Simulation summary

C2NbTa(11-20) slab in P-6m2, #187, 5.5 Å thick film by LDA -> density of states within about 0.2 eV of the Fermi level 0.277 states/eV per atom
GaIn2Sb3 in Cm, #8, Se_{Sb} center (next to 2 Ga and 2 In), 1/15 substitution by PBEsol (remark: doubtful) -> substitution energy -0.3 eV
C2HfSi(11-20) slab in P3m1, #156, 5.0 Å thick film by GLLB-SC -> theoretical band gap 1.5 eV
AlInMgO4(11-20) slab in R3m, #160, 5.0 Å thick film by PBE+D3(BJ) -> electron affinity 3.9 eV
In2N3Sc(100) slab in Cmc21, #36, 16.0 Å thick film by HSEsol -> theoretical band gap 2.2 eV
GeRu2Zn in P4/mmm, #123 by r²SCAN+rVV10 -> theoretical band gap 0.0 eV
In in I4/mmm, #139 by PBEsol -> volume 25 Å³ per atom [observed: volume 25.49 Å³/atom (diffraction)]
PbPdRuZn in P4mm, #99 by r²SCAN+SOC -> density of states within about 0.2 eV of the Fermi level 0.403 states/eV per atom, mean Fermi velocity 4.948 10⁵ m/s
MgGdGa in P-62m, (10-10) surface, 18.8 Å film by r²SCAN (remark: doubtful) -> density of states within about 0.2 eV of the Fermi level 0.353 states/eV per atom, spin polarisation near the Fermi level -22.73 %
FePd in R-3m, #166, Mn_{Fe} center, 25% Mn doping by SCAN -> density of states within about 0.4 eV of the Fermi level 0.794 states/eV per atom, spin polarisation near the Fermi level -67.30 %, net spin moment of the cell 14.79 μB, largest spin moment on one atom 3.949 μB
Hf3ZrN4 in Pm-3m by PBEsol (remark: doubtful: two programs disagree under PBEsol) -> volume 11 Å³ per atom
Ge3Sc2Se3Te3 in P-1, S substituting for Se (6-fold site), 1 in 9 by PBEsol -> substitution energy -0.1 eV